{"compound": "Cd2Ag3CuGe2S2Te6", "space_group": "No. 1", "system": "at 8 GPa", "method": "HSE", "volume [Å³/atom]": 23.7}
{"compound": "Nb2SSeTe2", "space_group": "P3m1", "method": "rVV10", "heat of formation [eV per atom]": -0.66}
{"compound": "Mg3HgSe3Te", "space_group": "No. 156", "method": "GGA-PBEsol", "m_h* (harmonic average over directions) [m₀]": 0.209, "G_H [GPa]": 13.31, "aggregate Young's modulus Y (VRH) [GPa]": 36.29, "C11 [GPa]": 65.81, "C12 [GPa]": 38.98}
{"compound": "Ir2Co3PtAl2", "space_group": "Pmmm", "method": "PET-OMat-S (machine-learned potential)", "heat of formation [eV per atom]": -0.33}
{"compound": "GaLuO3", "space_group": "No. 12", "method": "GGA-PBEsol", "average electronic part of the relative permittivity": 4.359, "direction-averaged n(0)": 2.088}
{"compound": "PtZnF6", "space_group": "No. 163", "method": "GGA-PBEsol", "calculated direct gap E_g,dir [eV]": 2.091}
{"compound": "CaCd2P2", "space_group": "P-3m1", "system": "+2% biaxial strain in the (0001) plane, other dimensions held", "method": "DFT-LDA", "E_strained − E_unstrained [meV atom⁻¹]": 9.030, "mean in-plane normal stress in the tension-positive convention [GPa]": 3.378}
{"compound": "C18H10F2N2O4", "space_group": "No. 2", "system": "at 1 GPa", "method": "HSE06+D3(BJ)", "N(E) within ~0.4 eV of E_F [states/eV per atom]": 0.072}
{"compound": "PtNp", "space_group": "No. 63", "system": "+3% biaxial strain in the (001) plane, other dimensions held", "method": "GGA-PBEsol", "average distance from each atom to its closest neighbor [Å]": 2.866, "shortest center-to-vertex distance in the Pt coordination polyhedron [Å]": 2.866, "maximum first-shell bond length around platinum [Å]": 3.159}
{"compound": "TaNb2C2", "space_group": "No. 15", "method": "GGA-PBEsol", "B_0 [GPa]": 251}
{"compound": "Ru5Ir", "space_group": "No. 65", "system": "at 9 GPa", "method": "MACE-MPA-0 (machine-learned potential)", "volume [Å³/atom]": 13.8}
{"compound": "CdAlZn6Ca8", "space_group": "No. 65", "method": "PET-OMat-S (machine-learned potential)", "volume [Å³/atom]": 25.6}
{"compound": "Cu2ZnSiS2Se2", "space_group": "P1", "method": "PET-OMat-S (machine-learned potential)", "B_0 [GPa]": 71}
{"compound": "CO2", "space_group": "P42/mnm", "system": "at 4 GPa", "method": "HSE06+D3", "volume [Å³/atom]": 11.8, "experimental value": "CO2 (Pa-3) at ambient pressure: volume = 14.82 Å³/atom (150 K, diffraction)"}
{"compound": "SrPdSn3", "space_group": "I4mm", "method": "OFR2", "volume [Å³/atom]": 25.8, "experimental value": "volume = 25.77 Å³/atom (diffraction)"}
{"compound": "MnSb4Se7", "space_group": "No. 12", "system": "spins 120° spiral", "method": "DFT-LDA", "highest spin magnetic moment among all atomic sites [μB]": 4.262}
{"compound": "ZnSnSSe", "space_group": "No. 156", "system": "+1% biaxial strain in the (0001) plane", "method": "TASK", "effective mass of electrons [m₀]": 0.58}
{"compound": "SbGaSeTe2", "space_group": "No. 160", "method": "rev-vdW-DF2", "N(E) within ~0.2 eV of E_F [states/eV per atom]": 0.178}
{"compound": "InPd2Ta", "space_group": "No. 123", "system": "on the lattice of ZrPd2In", "method": "HSE12s", "N(E) within ~0.2 eV of E_F [states/eV per atom]": 0.431, "average electron speed at the Fermi level [10⁵ m/s]": 5.115}
{"compound": "AlFe6Ge2", "space_group": "No. 189", "method": "HSE", "remark": "doubtful: it relaxed to a cell whose proportions differ from the given one's by over 8%", "N(E) within ~0.2 eV of E_F [states/eV per atom]": 0.289, "spin polarization near E_F [%]": -26.12, "highest spin magnetic moment among all atomic sites [μB]": 3.013}
{"compound": "Ni6Ge2Si", "space_group": "No. 189", "method": "GGA-PBEsol", "cell parameter a [Å]": 6.407, "c-axis lattice parameter [Å]": 2.857, "mass per unit volume [g/cm³]": 8.591, "average distance from each atom to its closest neighbor [Å]": 2.329}
{"compound": "Ga5N2PBi2", "space_group": "No. 160", "method": "r²SCAN", "N(E) within ~0.2 eV of E_F [states/eV per atom]": 0.245}
{"compound": "ZnSnCl6", "space_group": "R-3", "method": "GGA-PBEsol", "C33 [GPa]": 70.77, "C44 [GPa]": 21.53, "isotropic Poisson ratio (VRH)": 0.243, "isotropic aggregate V_P [km s⁻¹]": 3.848, "polycrystalline transverse sound velocity [km s⁻¹]": 2.241, "Debye temperature from elastic constants [K]": 261.4}
{"compound": "Sc2Sr3O6", "space_group": "No. 139", "system": "+2.25% shear strain between [100] and [001]", "method": "rigid-ion Morse (force field)", "E_strained − E_unstrained [meV atom⁻¹]": 0.810, "τ_shear [GPa]": 0.745}
{"compound": "CmPt2", "space_group": "No. 227", "system": "at 3 GPa", "method": "r²SCAN", "remark": "without LO-TO splitting", "maximum zone-center phonon frequency (no LO-TO splitting) [cm⁻¹]": 228}
{"compound": "CaB2F8", "space_group": "No. 164", "method": "r2SCAN0", "calculated band gap [eV]": 11.59}
{"compound": "Mn2Fe3Ga3", "space_group": "Pmmm", "method": "OFR2", "N(E) within ~0.2 eV of E_F [states/eV per atom]": 0.576, "spin polarization near E_F [%]": -29.71, "highest spin magnetic moment among all atomic sites [μB]": 2.856}
{"compound": "VC (vanadium carbide)", "space_group": "No. 194", "system": "started as wurtzite", "method": "HSE", "calculated band gap [eV]": 0.00, "experimental value": "VC (NaCl type, Fm-3m): band gap = 0 eV (a metal, no gap)"}
{"compound": "CdSiN2", "space_group": "I-42d", "system": "+2.4% biaxial strain in the (001) plane, other dimensions held", "method": "PET-MAD-S 1.6 (machine-learned potential)", "E_strained − E_unstrained [meV atom⁻¹]": 17.64, "mean in-plane normal stress in the tension-positive convention [GPa]": 9.519}
{"compound": "H6MnO3F3", "space_group": "R3m", "method": "PBEsol+DMFT", "largest persistent d-electron local moment in the paramagnet [μB]": 3.904, "largest instantaneous d-shell moment m_inst [μB]": 3.960}
{"compound": "MgCa2Te3", "space_group": "No. 71", "method": "PET-OMAD-S (machine-learned potential)", "volume [Å³/atom]": 29.3}
{"compound": "Al4GeSb2Se", "space_group": "No. 121", "method": "PET-MAD-S 1.6 (machine-learned potential)", "heat of formation [eV per atom]": -0.31}